Calculations on LaAsO3 (R3m, No. 160) with r2SCAN+D3(BJ)-ATM yield a V/N of 19.7 Å3/atom.
Calculations on MoTiAl2 (P4/mmm, No. 123) with HISS yield a computed E_gap of 0.00 eV.
With r2SCAN meta-GGA, we obtain for MgLaPdSi2 (I-4m2, No. 119) a V/N of 19.3 Å3/atom.
With MACE-MPA-0 (machine-learned potential), we obtain for Au2CdGeSe2Te2 (Fmm2, No. 42) (in the Ag2CdGeSe2Te2 lattice) (remark: without LO-TO splitting) an ω_max(Γ) of 184 cm⁻¹.
With r2SCAN meta-GGA, we obtain for WCuAl2 (I4/mmm) a V/N of 14.2 Å3/atom.
Calculations on FrBiN2 (Fd-3m, No. 227) (in the FrNbN2 lattice) with PET-MAD-S 1.6 (machine-learned potential) yield a wavenumber of the lowest-lying optical phonon at the Brillouin zone centre (negative if imaginary) of -340.9 cm⁻¹.
Calculations on SrSnN2 (I-42d, No. 122) with SOGGA (remark: doubtful) yield a static dielectric constant ε0 of 16.0.
With G0W0+BSE, we obtain for SrBi2O4 (R-3m) a binding energy Eb of the lowest-energy direct exciton of 0.662 eV, an energy of the lowest optically active exciton of 3.307 eV and a n(589 nm) with excitonic effects of 2.385.
Calculations on Cd2Sn2AsP3 (C2, No. 5) with DFT-LDA yield a computed Eg^dir of 0.266 eV.
With r2SCAN meta-GGA, we obtain for TiTaRe2 (Pmmm, No. 47) a V/N of 15.6 Å3/atom.
Calculations on Al3P2As (Imm2, No. 44) (+1.5% biaxial strain in (100), no Poisson relaxation) with PET-MAD-S 1.6+D3(BJ) (machine-learned potential) yield a strain energy per atom of 5.406 meV/atom and a mean in-plane stress σ∥ (positive = tensile) of 2.671 GPa.
With DFT-LDA, we obtain for Rh4Zn3Al (I4/mmm, No. 139) an electronic density of states near the Fermi level (within about 0.2 eV) of 0.401 states/eV per atom.
With DFT (PBEsol), we obtain for CaSWO6 (P3) a bulk modulus of 56 GPa.
With GW (G₀W₀@HSE06), we obtain for InAlN2 (R3m, No. 160) (-1.6% isotropic strain within the (10-10) plane) a computed E_gap of 2.36 eV. In the lab, Al0.5In0.5N (alloy, wurtzite, P63mc) shows an optical gap of 2.56 eV (film, sputtered on sapphire, degenerate n-type 10^20-10^21 cm-3, Burstein-Moss shifted).
With r2SCAN+D3(BJ), we obtain for TiNBr (R-3m) a wavenumber of the lowest-lying optical phonon at the Brillouin zone centre (negative if imaginary) of 85.00 cm⁻¹.
Calculations on Pb2MgI6 (P-31m, No. 162) with r2SCAN+D3(BJ) yield an electron effective mass of 0.42 m0.
Calculations on Rb2ThAu2Se4 (C2/m, No. 12) with mTASK (remark: doubtful) yield a direction-averaged hole mass mh (harmonic mean) of 0.513 m0.
With OFR2, we obtain for Zr2PdSb3 (P-4m2) an electronic density of states near the Fermi level (within about 0.2 eV) of 0.508 states/eV per atom.
With EV93, we obtain for Sc2Ga3AlN6 (Cmmm, No. 65) an electron effective mass of 0.27 m0.
Calculations on Ta2Ru3Al (Cmmm, No. 65) with OFR2 yield a V/N of 14.8 Å3/atom.
Calculations on CaCu2SiSe2Te2 (C2, No. 5) with PET-MAD-S 1.6 (machine-learned potential) yield a heat of formation of -0.62 eV per atom.
With HSE06 hybrid DFT, we obtain for MgCu2SiSe4 (Pmn21) (-1.2% uniaxial strain along [010]) a computed Eg^dir of 2.142 eV.
Calculations on ZnMoN2 (P6_3/mmc, No. 194) with PET-MAD-S 1.6+D3(BJ) (machine-learned potential) yield a wavenumber of the lowest-lying optical phonon at the Brillouin zone centre (negative if imaginary) of 78.33 cm⁻¹.
With r2SCAN meta-GGA, we obtain for scheelite-type SrMoO4 (I41/a) (-0.75% biaxial strain in the (001) plane) (remark: without LO-TO splitting) an ω_max(Γ) of 906 cm⁻¹. In experiments on unstrained SrMoO4 (I41/a), the highest zone-centre phonon is 888 cm⁻¹ (spontaneous Raman).